Simulation summary

Formula  Space group  Case  Functional  Result  experiment
tetragonal BaXeF8  P422, tetragonal  -  hybrid DFT (HSE06)  enthalpy of formation -1.6 eV per atom  -
orthorhombic AgCu2PS4  Pmn2_1, orthorhombic  -  DFT (r2SCAN)  net magnetization 0.0 μ_B/atom  -
orthorhombic strontium hafnium oxide (SrHfO3)  Pnma, orthorhombic  -  hybrid DFT (HSE06)  calculated min. direct gap 5.87 eV  SrHfO3 (Pnma): band gap = 6.1 eV (film, spectroscopic ellipsometry)
hexagonal rubidium vanadium molybdenum chloride (RbVMoCl6)  P-6c2, hexagonal  -  r2SCAN+U+rVV10  enthalpy of formation -1.6 eV per atom  -
triclinic N2S5O6  P1, triclinic  -  r2SCAN+D4  atomic volume 17 Å³/atom  -
tetragonal BiHgOBr  P4/nmm, tetragonal  -  r2SCAN+rVV10  enthalpy of formation -0.9 eV per atom  -
tetragonal strontium iodide (SrI2)  I4_1/amd, tetragonal  -  hybrid DFT (HSE06)  calculated band gap 4.7 eV  -
orthorhombic VCoNi2 intermetallic  Cmcm, orthorhombic  no spin  DFT (r2SCAN)  enthalpy of formation -0.1 eV per atom  -
LuCrB4  Pbam  -  DFT (r2SCAN)  D_calc 7.95 g/cm^3; energy relative to the most stable decomposition products -141 meV/atom; cohesion energy 6.16 eV per atom; D(E_F) 0.03 per eV per atom  -
orthorhombic yttrium manganese boride (YMnB4)  Pbam, orthorhombic  -  DFT (r2SCAN)  D_calc 5.33 g/cm^3; energy relative to the most stable decomposition products -57 meV/atom; cohesion energy 6.01 eV per atom; D(E_F) 0.26 per eV per atom  -
TiV2O3  P4/mmm  -  DFT (r2SCAN)  calculated band gap 0.0 eV  -
orthorhombic ZnSiN2  Pna21  -  hybrid DFT (HSE06)  calculated band gap 4.9 eV  -